Simulation summary

Q: What does PET-OMAD-S (machine-learned potential) give for TlBiTe2 (thallium bismuth telluride) (space group #166)?
A: The Voigt–Reuss–Hill shear modulus is 17.55 GPa, the isotropic Young's modulus in the Voigt–Reuss–Hill (VRH) scheme is 44.42 GPa, the elastic stiffness c11 is 60.56 GPa, the elastic stiffness c12 is 18.87 GPa, the elastic stiffness c13 is 22.90 GPa and the elastic stiffness c33 is 38.94 GPa.

Q: What does PET-OMAD-S (machine-learned potential) give for zircon-type lutetium orthovanadate (space group #141) (remark: without LO-TO splitting)?
A: The highest phonon wavenumber at q = 0 (without LO–TO splitting) is 853 cm^-1.
In the lab, LuVO4 (I41/amd) shows a highest zone-centre phonon of 901 cm⁻¹ (Raman).

Q: What does PBEsol give for InGaB2N4 (space group I-4)?
A: The density ρ is 6.102 g cm⁻³, the nearest-neighbor distance averaged over all atoms is 1.713 Å, the unit-cell edge length a is 4.309 Å, the c-axis length is 7.684 Å and the mean B-site bond distance (CN = 4) is 1.609 Å.

Task: estimate the r2SCAN result for InGaAsP3 (space group #156).
Answer: density ρ 4.287 g cm⁻³, nearest-neighbor distance averaged over all atoms 2.412 Å, unit-cell edge length a 4.212 Å, c-axis length 8.886 Å and mean As-site bond distance (CN = 4) 2.411 Å

Task: estimate the r2SCAN result for Sn2GeSi (space group #115) (uniaxially strained by +1% along [001]).
Answer: volume 28.0 Å³ per atom

Q: What does PBEsol give for KNaF2 (space group P4/mmm)?
A: The transverse sound velocity v_t of the polycrystalline aggregate is 2.914 km/s and the Debye temperature from elastic constants is 382.4 K.

Task: estimate the LDA result for zinc-blende AlP (space group F-43m).
Answer: volume 20.0 Å³ per atom

Task: estimate the PBEsol result for wurtzite zinc telluride (space group #186) (pressure: 6 GPa) (remark: without LO-TO splitting).
Answer: highest phonon wavenumber at q = 0 (without LO–TO splitting) 214 cm^-1
Experiment gives ZnTe (F-43m) at ambient pressure a highest zone-centre phonon of 176.8 cm⁻¹ (inelastic neutron scattering at room temperature).

Task: estimate the PET-OMAD-S (machine-learned potential) result for hcp zirconium (pressure: 4.5 GPa).
Answer: elastic stiffness c44 24.90 GPa, Hill-averaged Poisson ratio 0.379, longitudinal acoustic velocity (polycrystalline average) 4.423 km/s, transverse sound velocity v_t of the polycrystalline aggregate 1.956 km/s and Debye temperature from elastic constants 236.7 K
Experimentally, Zr (P63/mmc) at ambient pressure has a Poisson's ratio of 0.33 (298 K, crystal bar), a transverse speed of sound of 2.403 km/s (polycrystal, 298 K, ultrasonic) and a Debye temperature of 290 K (calorimetric, limit T to 0 K). Experimentally, Zr (hcp, P63/mmc) at ambient pressure has a C44 of 32.14 GPa (single crystal, 298 K). Experimentally, Zr (hexagonal, P63/mmc) at ambient pressure has a longitudinal speed of sound of 4650 m/s (298 K).

Q: What does PBEsol give for VRuSi (space group #216) (in the VCoSi lattice)?
A: The nearest-neighbor distance averaged over all atoms is 2.322 Å and the mean Ru-site bond distance (CN = 8) is 2.322 Å.

Q: What does PBEsol give for zinc-blende ZnS (space group #216) (uniaxially strained by +1% along [110])?
A: The density ρ is 4.206 g cm⁻³, the nearest-neighbor distance averaged over all atoms is 2.318 Å, the shortest center-to-vertex distance in the S coordination polyhedron is 2.318 Å and the maximum first-shell S–neighbour separation r_max is 2.322 Å.
Experiment gives unstrained ZnS (β, F-43m) a density of 4.09 g/cm³ (300 K).

Q: What does PBEsol give for wurtzite indium nitride (pressure: 1.5 GPa)?
A: The unit-cell edge length a is 3.526 Å, the c-axis length is 5.695 Å, the density ρ is 6.976 g cm⁻³, the nearest-neighbor distance averaged over all atoms is 2.149 Å, the shortest center-to-vertex distance in the N coordination polyhedron is 2.149 Å and the maximum first-shell N–neighbour separation r_max is 2.158 Å.
Measurements on InN (wurtzite, P63mc) at ambient pressure find a = 3.545, c = 5.703 Å and a density of 6.78 g/cm³.